{"formula": "BaScCuSe3", "sg": "Cmcm, no. 63", "case": "+3% uniaxial strain along [100], other dimensions held", "xc": "r²SCAN", "hole mass (harmonic mean over directions) [m_e]": 0.495, "energy relative to the unstrained cell [meV/atom]": 7.223, "uniaxial stress, positive in tension [GPa]": 3.213}
{"formula": "RbCuScF6", "sg": "P312", "xc": "r²SCAN", "volume [Å³ per atom]": 17}
{"formula": "SrLaCd2Si2", "sg": "Pmma", "xc": "r²SCAN+rVV10", "density of states within about 0.4 eV of the Fermi level [states/eV per atom]": 0.500}
{"formula": "Ta3Si", "sg": "I-4, no. 82", "xc": "PET-MAD-S 1.6 (machine-learned potential)", "bulk modulus [GPa]": 175}
{"formula": "C16H11BrO", "sg": "P2_1/c, no. 14", "case": "at 1.5 GPa", "xc": "PET-OMat-S+D3(BJ) (machine-learned potential)", "volume [Å³ per atom]": 9, "measured": "C16H11BrO (P21/c) at ambient pressure: volume = 10.64 Å³/atom (153 K, diffraction)"}
{"formula": "Li2VF6", "sg": "P-31m, no. 162", "xc": "PBEsol", "elastic constant C13 [GPa]": 42.53, "elastic constant C33 [GPa]": 133.3, "elastic constant C44 [GPa]": 41.19, "largest spin moment on one atom [μB]": 0.969, "Poisson's ratio (Hill average)": 0.251, "longitudinal speed of sound in a polycrystal [km/s]": 5.919}
{"formula": "Zr4C2AsSe", "sg": "P-6m2", "xc": "MACE-MPA-0 (machine-learned potential)", "lowest optical phonon at the zone centre (negative if imaginary) [cm⁻¹]": 80.07}
{"formula": "Ta2MnAu9", "sg": "P4/mmm, no. 123", "xc": "r²SCAN", "remark": "doubtful", "lowest optical phonon at the zone centre (negative if imaginary) [cm⁻¹]": 10.27}
{"formula": "MnP-type NiSi", "case": "+3.6% shear strain between [001] and [100]", "xc": "WC", "density of states within about 0.2 eV of the Fermi level [states/eV per atom]": 0.278}
{"formula": "RhMn3Ag2", "sg": "Pm, no. 6", "xc": "PBEsol", "volume [Å³ per atom]": 15}
{"formula": "TiW2Cu", "sg": "P4mm", "xc": "vdW-DF3-opt2", "calculated band gap [eV]": 0.0}
{"formula": "LiGaSTe", "sg": "Cc", "xc": "PBEsol", "elastic Debye temperature [K]": 231.2}
{"formula": "ordered Mg0.2Hg0.8S", "sg": "P3m1, no. 156", "case": "-3% uniaxial strain along [1-100], other dimensions held", "xc": "HSE06", "calculated smallest direct gap [eV]": 0.722}
{"formula": "MgHfBi", "sg": "P4/nmm, no. 129", "xc": "SG4", "elastic constant C33 [GPa]": 140.2, "elastic constant C44 [GPa]": 21.67, "Poisson's ratio (Hill average)": 0.292, "longitudinal speed of sound in a polycrystal [km/s]": 3.451, "transverse speed of sound in a polycrystal [km/s]": 1.871, "elastic Debye temperature [K]": 217.4}
{"formula": "Y2Co2O5", "sg": "P42/m", "xc": "PBEsol", "calculated band gap [eV]": 0.0}
{"formula": "MoCr4Al", "sg": "F-43m, no. 216", "case": "+0.75% uniaxial strain along [110]", "xc": "PET-OMAD-S (machine-learned potential)", "energy relative to the unstrained cell [meV/atom]": 0.451, "uniaxial stress, positive in tension [GPa]": 1.633}
{"formula": "LaCrSi", "sg": "P4/nmm, no. 129", "xc": "MACE-MPA-0 (machine-learned potential)", "energy of formation [eV per atom]": -0.4}
{"formula": "KU2Te6", "sg": "Immm, no. 71", "xc": "MACE-MPA-0 (machine-learned potential)", "shear modulus (Hill average) [GPa]": 14.35, "Young's modulus (Hill average) [GPa]": 36.95, "Poisson's ratio (Hill average)": 0.287, "longitudinal speed of sound in a polycrystal [km/s]": 2.636, "transverse speed of sound in a polycrystal [km/s]": 1.440, "elastic Debye temperature [K]": 147.4}
{"formula": "Ru2NiCu2Al5", "sg": "Cm, no. 8", "xc": "r²SCAN", "volume [Å³ per atom]": 14}
{"formula": "InGeO3", "sg": "P-31m, no. 162", "xc": "PBEsol+D3", "mean electron mass [electron masses]": 0.23}
{"formula": "Ti3TaSn2", "sg": "P-3m1", "xc": "PBEsol", "elastic constant C33 [GPa]": 246.5, "elastic constant C44 [GPa]": 53.19, "Poisson's ratio (Hill average)": 0.322, "longitudinal speed of sound in a polycrystal [km/s]": 4.925, "transverse speed of sound in a polycrystal [km/s]": 2.524, "elastic Debye temperature [K]": 323.1}
{"formula": "CdS2O7", "sg": "P-1, no. 2", "xc": "HSE06", "calculated smallest direct gap [eV]": 6.374}
{"formula": "BaSrAgBi", "sg": "F-43m, no. 216", "case": "+1% biaxial strain in the (111) plane", "xc": "HSE06", "calculated smallest direct gap [eV]": 0.579, "energy relative to the unstrained cell [meV/atom]": 1.054, "mean in-plane stress, positive in tension [GPa]": 0.540}
{"formula": "Cs2Cu2CrTe4", "sg": "C2/m, no. 12", "xc": "r²SCAN", "energy of formation [eV per atom]": -0.6}